Simulation summary

formula & symmetry & case & method & volume [A^3/atom] & experiment \\
\hline
FeGa$_{2}$ intermetallic & P4/mmm & - & r2SCAN meta-GGA & 14.7 & - \\
HfMnB$_{4}$ (hafnium manganese boride) & Pbam & - & r2SCAN meta-GGA & 8.8 & - \\
LaBiSbO$_{6}$ & P2$_{1}$/c & - & r2SCAN+rVV10 & 14.7 & - \\
Cu$_{3}$NiO$_{5}$ (copper nickel oxide) & P6$_{3}$/mmc & - & r2SCAN+U & 10.4 & - \\
Y$_{3}$FeAl$_{3}$Si$_{2}$ (yttrium iron aluminum silicide) & P$\bar{6}$2m & - & r2SCAN meta-GGA & 19.1 & - \\
PtGaTaTe$_{5}$ (platinum gallium tantalum telluride) & P$\bar{3}$ & - & r2SCAN+rVV10 & 28.2 & - \\
SrV$_{4}$N$_{4}$ (strontium vanadium nitride) & I4/m & - & r2SCAN meta-GGA & 11.1 & - \\
CuIn2Si2N5 & Cmc21 & - & r2SCAN meta-GGA & 12.4 & - \\
BaZnPtTe$_{3}$ (barium zinc platinum telluride) & Cmc2$_{1}$ & - & r2SCAN meta-GGA & 30.2 & - \\
Ba$_{2}$C (barium carbide) & C2/m & - & r2SCAN meta-GGA & 39.8 & - \\
SrNbWO$_{6}$ (strontium niobium tungsten oxide) & P$\bar{1}$ & - & r2SCAN meta-GGA & 13.0 & - \\
Sr$_{5}$PtC$_{2}$S$_{2}$ & C2/m & - & r2SCAN meta-GGA & 28.2 & - \\
Bi$_{2}$PtO$_{5}$ (bismuth platinum oxide) & Immm & ISPIN = 1 & r2SCAN+rVV10 & 13.5 & - \\
TiGeNbTe$_{4}$ & P$\bar{1}$ & - & r2SCAN+rVV10 & 26.3 & - \\
TiCoB & Pnma & - & r2SCAN meta-GGA & 10.2 & - \\
WMo intermetallic & Cmmm & - & r2SCAN meta-GGA & 15.8 & - \\
LaTiSbS$_{6}$ & Cmc2$_{1}$ & - & r2SCAN+rVV10 & 22.6 & - \\
HfWO4 & P21/c & - & r2SCAN meta-GGA & 11.8 & - \\
Pd$_{2}$S (palladium sulfide) & P$\bar{4}$3m & - & r2SCAN+rVV10 & 16.8 & - \\
BiPtRhIrO$_{6}$ & C2 & - & r2SCAN meta-GGA & 14.1 & - \\
AlWO$_{5}$ (aluminum tungsten oxide) & P$\bar{1}$ & - & r2SCAN+rVV10 & 10.4 & - \\
Cu$_{2}$Hg$_{2}$SnO$_{5}$ (copper mercury tin oxide) & C2/c & - & r2SCAN+rVV10 & 13.7 & - \\
YCuNiS$_{4}$ (yttrium copper nickel sulfide) & P3m1 & - & r2SCAN+rVV10 & 18.8 & - \\
Ni2HfZrS6 & Fdd2 & - & r2SCAN+rVV10 & 19.0 & - \\
Mg$_{2}$Al$_{2}$O$_{5}$ (magnesium aluminum oxide) & R$\bar{3}$m & - & r2SCAN meta-GGA & 10.6 & - \\
As$_{2}$PoSe$_{2}$ & R$\bar{3}$m & - & r2SCAN+D4 & 26.4 & - \\
Rb$_{2}$K$_{4}$CdP$_{2}$Te & R$\bar{3}$m & - & r2SCAN meta-GGA & 40.5 & - \\
bismuth (Bi) & I4/mcm & - & DFT (PBEsol) & 30.9 & Bi (R-3m): volume = 35.38 Å³/atom (diffraction) \\
NaV$_{3}$S$_{6}$ (sodium vanadium sulfide) & P$\bar{1}$ & ISPIN = 1 & r2SCAN meta-GGA & 19.7 & - \\
BaMg$_{2}$Sb$_{2}$ (barium magnesium antimonide) & P$\bar{3}$m1 & - & r2SCAN+rVV10 & 32.1 & volume = 31.92 Å³/atom (diffraction) \\
BiSnCl$_{5}$ (bismuth tin chloride) & P2$_{1}$ & - & r2SCAN+rVV10 & 26.2 & - \\
mercury telluride (HgTe) & Pnma & - & rev-vdW-DF2 & 32.0 & HgTe (F-43m): volume = 33.85 Å³/atom (diffraction) \\